Computed values

| Crystal | Symmetry | Case | Theory | Remark | Calculated energy gap [eV] | experiment |
|---|---|---|---|---|---|---|
| PbPt$_2$I$_6$ | P$\bar{1}$ | - | r²SCAN+rVV10 | - | 1.18 | - |
| PTeO$_3$F$_3$ | Cc | - | DD-r²SCANH with spin-orbit coupling | - | 8.15 | - |
| Li$_6$SiS$_4$I$_2$ | P1 | - | HSE06 | - | 4.39 | - |
| NdAg6As | Cmcm | spin-paired calculation | r2SCAN | 4f levels left out | 0.00 | - |
| Li$_4$Pt$_3$O$_8$ | C2/m | - | G0W0 with spin-orbit coupling | - | 3.12 | - |
| K4CrAgAs2 | Pmma | - | r2SCAN | - | 0.93 | - |
| LaBiOTe2 | R-3m | - | r²SCAN+rVV10 | - | 1.24 | - |
| silver phosphate | R3c | - | HSE06 | - | 2.01 | - |
| NaInSnS4 | P4122 | - | r2SCAN | - | 1.73 | NaInSnS4 (hexagonal): band gap = 2.4 eV |
| bismuth monobromide | C2/m | - | HSE06 | - | 1.16 | - |
| Li$_4$MnCl$_6$F | I$\bar{4}$m2 | - | r2SCAN | - | 0.28 | - |
| Cu3Au3Si | R-3m | - | r2SCAN | - | 0.00 | - |
| Th$_2$Mn$_3$Os | P6$_3$/mmc | - | r2SCAN | - | 0.00 | - |
| InSe | I4/mmm | - | HSE06 | - | 0.13 | InSe (phase not stated): band gap = 1.23 eV (single crystal, 298 K, indirect) |
| Cs$_2$CoO$_3$ | Cmcm | - | HSE06 | - | 3.07 | - |
| NpRuB4 | Pbam | - | r2SCAN | - | 0.00 | - |
| KMnRhS$_3$ | R3m | - | r2SCAN | - | 1.33 | - |
| Rb$_4$BiAs$_3$ | C222$_1$ | - | HSE06 | - | 1.21 | - |
| RbFeSiO$_4$ | P6$_3$ | - | r²SCAN+U | - | 3.45 | - |
| monoclinic FeNbO4 | P2/c | - | r2SCAN | - | 2.14 | optical gap = 2.04 eV (monoclinic, powder, diffuse reflectance) |
| gadolinium hydroxide | Cmc2$_1$ | - | r²SCAN+rVV10 | - | 5.02 | - |
| CsNaNi$_2$F$_6$ | Amm2 | - | r²SCAN+rVV10 | - | 3.22 | - |
| K2LiBO3 | C2/m | - | r2SCAN | - | 2.47 | - |
| BiIrSe2S | Pnma | - | HSE06 | - | 1.25 | - |
| MgV$_2$H$_6$ | R$\bar{3}$m | - | PBE | - | 0.00 | - |
| BiCdO$_2$I | Amm2 | - | HSE06 | - | 2.55 | BiCdO2I (alloy, I4/mmm): band gap = 2.52 eV (nanostructure, optical absorption edge) |
| Tl$_2$Cd$_3$PoTe$_3$ | P2$_1$/m | - | HSE06 | - | 1.00 | - |
| LiLaAs$_2$ | P2$_1$/m | - | r2SCAN | - | 0.00 | - |
| BaBeSe$_2$ | I$\bar{4}$2d | - | HSE06 | - | 2.52 | - |
| ordered Ta$_{1.5}$Nb$_{1.5}$Sn | R32 | - | PBE | - | 0.00 | - |
| Fe2CuLiTe4 | I-42m | - | HSE06 | - | 1.18 | - |
| rock-salt SrTe | Fm-3m | - | HSE06 | - | 2.48 | smallest direct gap = 3.6 eV (optical spectroscopy) |